First-principles data

Crystal & Space group & System & experiment & Method & Result \\
\hline
Ba$_{3}$In$_{2}$O$_{5}$Cl$_{2}$ & I4/mmm & - & - & r2SCAN+rVV10 & magnetic moment per atom 0.00 μ_B/atom \\
Ag2ThF6 & P-62m & - & - & r2SCAN+rVV10 & mass density 7.42 g/cm^3; cohesive energy per atom 5.03 eV per atom \\
KTi4As5 & P-6m2 & - & - & r2SCAN & mass density 5.09 g/cm^3; decomposition energy (negative if stable) 52 meV/atom; cohesive energy per atom 4.31 eV per atom; Fermi-level density of states 0.63 per eV per atom \\
Cd3Hf2O7 & Cmc21 & - & - & an optimally tuned hybrid (PBE-based, with a spin-orbit correction) & min. direct gap minus E$_{g}$ (optimally tuned hybrid DFT) 0.00 eV \\
AgReO4 & Imma & no spin & AgReO4 (I41/a): volume 14.18 Å³/atom (297 K, diffraction) & r2SCAN & atomic volume 15.4 Å^3/atom \\
Li$_{3}$CuS$_{2}$ & Pn-3m & - & - & r2SCAN+rVV10 & calculated band gap 1.60 eV \\
Ni$_{7}$O$_{8}$ & P2$_{1}$/m & - & - & r2SCAN+U & maximum on-site magnetic moment 1.66 Bohr magnetons; μ_0M_s 0.00 T; FM stabilisation energy against the most favourable competing order -77 meV per magnetic atom \\
NaSb2 & C2/m & - & - & HSE06 & calculated smallest valence-to-conduction band separation at the same k-point 0.68 eV; calculated band gap including spin-orbit coupling 0.25 eV; mass density 4.74 g/cm^3; decomposition energy (negative if stable) 3 meV/atom \\